Calculated properties

| compound | symmetry | case | method | result | measured |
|---|---|---|---|---|---|
| InF3 | R-3c | on the r2SCAN structure | r²SCAN0 | calculated band gap 7.74 eV | band gap = 8.2 eV |
| SrMgF4 | P21 | - | r²SCAN+rVV10 | energy of cohesion 5.28 eV/atom | - |
| CaB3O3(OH)5·4H2O | P21/c | - | HSEsol | ΔEf -1.69 eV/atom | - |
| Nb2SnC MAX phase | - | - | r²SCAN+rVV10 | shear modulus (isotropic average) 86.3 GPa; tensile modulus (isotropic) 223 GPa; aggregate Poisson's ratio 0.289; second-order elastic constant C11 269 GPa; second-order elastic constant C12 107 GPa; second-order elastic constant C13 141 GPa | Young's modulus = 216 GPa (211 MAX phase) |
| half-Heusler HfCoSb | - | - | GGA-PBEsol | second-order elastic constant C33 300 GPa; second-order elastic constant C44 79.3 GPa; second-order elastic constant C66 79.3 GPa | - |
| CrB-type YSi | - | - | PBE0 | ΔEf -0.91 eV/atom | formation enthalpy = -135 kJ/mol (298 K) |
| rock salt TiN | - | - | BEEF-vdW | shear modulus (isotropic average) 184 GPa; tensile modulus (isotropic) 452 GPa; aggregate Poisson's ratio 0.225; second-order elastic constant C11 576 GPa; second-order elastic constant C12 123 GPa; second-order elastic constant C13 123 GPa | shear modulus = 210 GPa (polycrystal, 298 K), Young's modulus = 440 GPa, Poisson's ratio = 0.19 (cubic), C11 = 625 GPa (cubic), C12 = 165 GPa (cubic) |
| tetragonal Heusler Rh2FeSn | - | - | rVV10 | local spin moment on Rh 0.42 μB; local spin moment on Fe 3.11 μB | - |
| skutterudite CeRu4Sb12 | - | - | PBE0 | ΔEf -0.52 eV/atom | - |
| FeSb2O4 | P42/mbc | - | B3LYP | maximum Gamma-point phonon wavenumber with the LO-TO correction 723 cm^-1 | - |
| HgSO4 | Pmn21 | - | GGA-PBE | ΔEf -0.98 eV/atom | formation enthalpy = -704.2 kJ/mol, or -1.216 eV/atom (orthorhombic, 298 K) |
| NaMgF3 | Pnma | - | BLYP | ΔEf -3.39 eV/atom | formation enthalpy = -1702 kJ/mol (powder, 298 K, precipitation calorimetry) |